| crystal | symmetry | measured | method | result |
|---|---|---|---|---|
| CsClO3 | R3m | volume 19.67 Å³/atom (298 K, diffraction) | r²SCAN+rVV10 | mean atomic volume 19 Å³ per atom |
| AgInGeS4 | I-4 | - | TASK | calculated smallest vertical gap minus fundamental gap at the TASK level 0.10 eV |
| Fe2Co2N | P4/mmm, tetragonal | - | DFT (PBE) | ρ 7.69 g/cm3; E_hull (compound itself excluded from the hull) 69 meV/atom; cohesive energy E_c 5.04 eV atom⁻¹; total density of states (TDOS) at E_F 0.81 per eV per atom |
| NaNiAsO4 | R-3 | - | r²SCAN+rVV10 | ρ 3.98 g/cm3; cohesive energy E_c 4.50 eV atom⁻¹ |
| MgNbVB6 | P-6m2 | - | r2SCAN meta-GGA | magnetic moment 0.0 Bohr magnetons per atom |
| ZnBeSe2 | I-42d | - | r²SCAN with spin-orbit coupling | CBM spin splitting (r2SCAN) 0.000 meV; Rashba parameter at the conduction band minimum (r2SCAN) 0.02 eV Å; valley splitting at the valence band maximum (r2SCAN) 0.000 meV |
| U3Sb2N2 | I4/mmm, tetragonal | - | HSE06 hybrid DFT | calculated energy gap 0.0 eV |
| La2CuCoO6 | R-3, rhombohedral | - | r²SCAN+U | magnetic moment 0.2 Bohr magnetons per atom |
| MgRh2Bi | Fm-3m, cubic | - | r2SCAN meta-GGA | mean atomic volume 17 Å³ per atom |
| infinite-layer BaFeO2 | - | - | r2SCAN meta-GGA | ρ 5.99 g/cm3; E_hull (compound itself excluded from the hull) 92 meV/atom; cohesive energy E_c 5.23 eV atom⁻¹; total density of states (TDOS) at E_F 0.02 per eV per atom |
| Pb4Fe5O11 | I-4, tetragonal | - | r²SCAN+U | formation enthalpy -1.4 eV atom⁻¹ |
| Hg3AsS4Cl | P63mc, hexagonal | - | HSE06+D3 | mean atomic volume 23 Å³ per atom |
| GaTa4P4Te4 | F-43m | - | DFT (PBE) | largest local moment 0.22 μ_B; J_s 0.00 T; Fermi-level spin polarization magnitude 0.0 %; energy of the lowest non-ferromagnetic order relative to the ferromagnetic state -3 meV per magnetic atom |
| K2NbVN4 | Pmma, orthorhombic | - | r²SCAN+rVV10 | bulk modulus 80 GPa |
| AgGaI4 | Cmcm, orthorhombic | - | r2SCAN meta-GGA | mean atomic volume 38 Å³ per atom |
| Li2LuScO4 | I-4m2, tetragonal | - | PBE0 | calculated energy gap 6.8 eV |